First-principles data

Crystal  Symmetry  System  Functional  Remark  Highest-frequency Γ mode without LO–TO splitting [cm-1]  observed
PbAlS2F  P4/mmm  shear strain of +6.75% between the [001] and [100] directions  PBE+D3  doubtful; without LO-TO splitting  406  -
TaGa3  I4/mmm  -  PET-MAD-S 1.6 (machine-learned potential)  without LO-TO splitting  228  -
rock-salt SrO  Fm-3m  -  PBE+D3(BJ)  without LO-TO splitting  210  highest zone-centre phonon 227 cm⁻¹ (infrared dielectric response)
HfMoTi2O8  C222  -  PET-OMat-S (machine-learned potential)  without LO-TO splitting  776  -
GaAl4PAs4  R3m  (0001)-plane biaxial strain: -2%  PBE  without LO-TO splitting  432  -
In6AlP7  R3m  -  PET-MAD-S 1.6 (machine-learned potential)  without LO-TO splitting  438  -
HfSi4C3Ge2  I-4m2  -  GFN1-xTB (tight binding)  doubtful: it relaxed to a cell whose proportions differ from the given one's by over 8%; without LO-TO splitting  689  -
SnO2  I41/amd  on the lattice of TiO2  PBE  without LO-TO splitting  957  unstrained SnO2 (P42/mnm): highest zone-centre phonon 781 cm⁻¹ (Raman)
CaC2-type LaC2  -  +1.6% [001] uniaxial strain  PBEsol  without LO-TO splitting  1638  -
SrAl2TiO6  P4/mmm  -  rigid-ion Morse (force field)  without LO-TO splitting  858  -
BiSb3SeTe5  R3m  -  PET-MAD-S 1.6+D3(BJ) (machine-learned potential)  without LO-TO splitting  187  -
fluorite-type NiSi2  -  -  PBEsol  without LO-TO splitting  330  -